Na2TeO3 [Cc] by r²SCAN+rVV10 => volume 14 Å³/atom; vs observed: Na2TeO3 (P21/c): volume = 14.67 Å³/atom (diffraction)